[PBE] monoclinic ordered Cd0.75Zn0.25Se (P21), +1% strain applied along the [001] axis: cell volume per atom = 27.9 Å^3/atom
[HSE06] rhombohedral ordered Cd0.5Mg0.5SnO3 (R3), under biaxial strain of -2.4% in the (11-20) plane: calculated lowest direct bandgap = 3.328 eV
[r²SCAN+D3(BJ)] anatase titanium dioxide (I41/amd), under biaxial strain of +2% in the (001) plane: static dielectric constant ε_0 = 77.5; vs experimental value: unstrained TiO2 (anatase, I41/amd): static permittivity 31 (298 K, at 1 MHz)
[PBE] antimony telluride (Sb2Te3), 2D slab: min. optical phonon freq. at Γ (imag. as negative) = 44.55 cm-1
[PBE] monoclinic zirconia, under biaxial strain of +1.6% in the (100) plane: cell volume per atom = 12.3 Å^3/atom; vs experimental value: unstrained ZrO2 (P21/c): volume 11.88 Å³/atom (diffraction)
[PET-MAD-S 1.6 (machine-learned potential)] ordered InSe0.5S0.5, 2D slab, +1.2% in-plane biaxial strain: elastic strain energy = 2.289 meV atom⁻¹, avg. in-plane σ_2D (tension > 0) = 0.877 N/m
[PBE] iron(II) bromide (FeBr2), 2D slab: electron work function = 5.12 eV
[MACE-MPA-0 (machine-learned potential)] tetragonal Zr3Sr2BaO9 (P4/mmm): cell volume per atom = 15.0 Å^3/atom
[RPBE] trigonal MoTiN (P3m1): calculated VBM–CBM gap = 0.00 eV
[SevenNet-0 (machine-learned potential)] tetragonal SnIn2Cu2Sb (P-4m2), under biaxial strain of +1.5% in the (001) plane: cell volume per atom = 23.0 Å^3/atom
[PBEsol] monoclinic MoTiN2 (Cc): formation energy = -1.20 eV per atom
[PBE] tetragonal ordered KTa0.5Nb0.5O3 (P4/mmm): density = 5.703 g cm⁻³, average distance from each atom to its closest neighbor = 2.179 angstrom, unit cell dimension a = 5.693 angstrom, c-axis lattice parameter = 4.025 angstrom, average nearest-neighbor distance at the 8-coordinate K site = 2.846 angstrom
[r2SCAN] Sb2STe2, sheet, -2.4% biaxial strain in its plane: VBM depth below vacuum = 5.23 eV
[PBEsol] trigonal Sc2Ge2O5 (P-3m1) (remark: doubtful: it includes the strain energy of another functional's geometry): formation energy = -2.21 eV per atom
[PET-MAD-S 1.6 (machine-learned potential)] monoclinic Ga6AsSb5 (Cm), under biaxial strain of -0.5% in the (001) plane: cell volume per atom = 27.6 Å^3/atom
[PBEsol] PdNiSi2 (P21/m), +0.75% biaxial strain in the (001) plane: d_max from Si to its first coordination shell = 2.746 angstrom, lattice strain perpendicular to the (001) planes = -0.532 %
[LDA] trigonal ordered Cd0.5Zn0.5S (P3m1), P3m1 ordered phase, 50% dissimilar pairs: cell volume per atom = 21.5 Å^3/atom
[LAK] trigonal lanthanum yttrium oxide (LaYO3) (P3m1): calculated VBM–CBM gap = 4.64 eV
[PBE] hexagonal Rh3Re (P63/mmc): DOS within ~0.2 eV of E_F = 1.143 states/eV per atom
[PBE+U] tetragonal MnLiSbO4 (P4322): formation energy = -2.10 eV per atom
[PET-OMAD-S+D3(BJ) (machine-learned potential)] CuAu-I-type GaAs0.5Sb0.5: elastic constant C44 = 45.82 GPa, Voigt-Reuss-Hill Poisson ratio ν_VRH = 0.268, empirically predicted hardness H_V = 5.128 GPa, longitudinal sound speed in the polycrystalline material = 4.352 km/s, aggregate shear-wave velocity V_S = 2.450 km/s, θ_D^el = 278.8 K
[PBE+U] monoclinic Fe4YSrO7 (C2): unit cell dimension a = 8.746 angstrom, b-axis length = 9.178 angstrom, c-axis lattice parameter = 6.246 angstrom, conventional unit-cell parameter β = 133.8 degrees
[SevenNet-0 (machine-learned potential)] tetragonal OsCaO2S (P4/mmm): cell volume per atom = 15.0 Å^3/atom
[r2SCAN] Mg3ZnO4 (Pm-3m), +2.25% shear strain between [001] and [110]: static dielectric constant ε_0 = 12.3